lanthanum lutetium oxide (space group P3m1, No. 156)
functional: AM05
ΔHf: -3.4 eV/atom

LiAgF2 (space group I-42d, No. 122)
functional: DFT-PBE
remark: doubtful
unit cell dimension c: 8.329 Å

metallic silver (space group C2/m, No. 12), -1.2% biaxial strain parallel to (001)
functional: DFT-PBE
volume: 18 Å3/atom
experiment: unstrained Ag (Fm-3m): volume = 16.87 Å³/atom (diffraction)

ScCu2InS4 (space group I-4, No. 82)
functional: MACE-MPA-0 (machine-learned potential)
volume: 22 Å3/atom

θ-Al2Cu (space group I4/mcm), at 9 GPa
functional: PET-MAD-S 1.6 (machine-learned potential)
volume: 13 Å3/atom
experiment: Al2Cu (I4/mcm) at ambient pressure: volume = 14.96 Å³/atom (diffraction)

barium iron tantalate (space group P4/mmm, No. 123)
functional: DFT (LDA)
remark: not the ground state
total magnetic moment per atom: 0.4 μB/atom

MnAsTe3 (space group C2/m, No. 12)
functional: DFT (LDA)
volume: 26 Å3/atom

Al7N2P3As2 (space group Cm, No. 8)
functional: DFT-PBEsol
remark: doubtful
effective mass of electrons: 0.31 m0

Hf2ZrTiO8 (space group I-42m, No. 121), -2% uniaxial strain parallel to [110]
functional: PET-OMAD-S (machine-learned potential)
volume: 11 Å3/atom

Ti2VMoN4 (space group Cm, No. 8), +2.4% biaxial strain parallel to (010)
functional: DFT-PBE
electronic density of states near the Fermi level (within about 0.2 eV): 0.469 states/eV per atom
strain energy: 15.93 meV atom⁻¹
mean in-plane normal stress in the tension-positive convention: 10.87 GPa

MgCdS2 (space group P4/mmm)
functional: DFT-HSE06
calculated Eg^dir: 2.484 eV

galena (lead sulphide) (space group Fm-3m, No. 225)
functional: DFT-PBE
VRH shear modulus G: 30.32 GPa
isotropic Young's modulus in the Voigt–Reuss–Hill (VRH) scheme: 76.39 GPa
C11: 125.5 GPa
C12: 16.77 GPa
C44: 20.06 GPa
experiment: shear modulus = 27.9 GPa (isotropic average of measured elastic constants), Young's modulus = 84 GPa (cubic, polycrystal, 293 K), C11 = 127 GPa (rock salt, 300 K), C12 = 29.8 GPa (cubic), C44 = 24.8 GPa (galena, single crystal, 298 K)